Formula	Space group	Method	Volume [Å³/atom]	measured
Y2Sc4AlInN8	Fmmm	LDA	11.6	-
ordered GaP0.5As0.5	P3m1	PET-OMAD-S (machine-learned potential)	21.4	-
AlGa3N4	Pm-3m	GGA-PBEsol	9.1	-
La9Pd5Pt	P1	r²SCAN	28.1	-
HgZn3Se4	Cm	Stillinger-Weber (force field)	24.0	-
MnFePBr	Pmm2	rVV10	18.6	-
titanium niobium silicide TiNbSi2	Immm	GGA-PBEsol	14.8	-
cobalt platinum silicide CoPtSi2	Pmn2_1	MACE-MPA-0 (machine-learned potential)	13.5	-
nickel diantimonide (NiSb2)	Pnnm	LDA	20.3	volume 20.95 Å³/atom (diffraction)
PtP2SnSe6	C2	rev-vdW-DF2	26.2	-
strontium calcium aluminum oxide Sr2Ca2Al6O13	Fmm2	rigid-ion Morse (force field)	15.3	-
ordered Ge0.375Sn0.625	Cm	GGA-PBE	33.5	-
ordered ZnS0.6Se0.4	C2	PET-OMat-S (machine-learned potential)	21.5	-
NaLiTaNbO6	R3	SevenNet-l3i5 (machine-learned potential)	11.9	-
ordered In0.75Ga0.25Sb	P-43m	PET-OMAD-S (machine-learned potential)	33.0	-
Na4Li2ZnGa2 intermetallic	Cm	PET-OMat-S (machine-learned potential)	23.9	-
ordered Ga0.5Al0.5N	P3m1	SevenNet-0 (machine-learned potential)	11.2	-
SrCaSnPbO6	I-4	vdW-DF-cx	14.0	-
AsSbS3	C2/m	PET-OMat-S+D3(BJ) (machine-learned potential)	22.6	-
lead silicide PbSi5	C2/m	GGA-PBEsol	22.7	-
theta-tantalum nitride	P-6m2	GGA-PBE	11.0	volume 10.78 Å³/atom (diffraction)
In4Ga2Se3S3	Cm	PBE+D3(BJ)	24.0	-
4H-tin diselenide	P6_3mc	RPBE+D3	27.1	SnSe2 (P-3m1): volume 25.74 Å³/atom (diffraction)
Ca6SiCO2	Fm-3m	LDA	18.5	-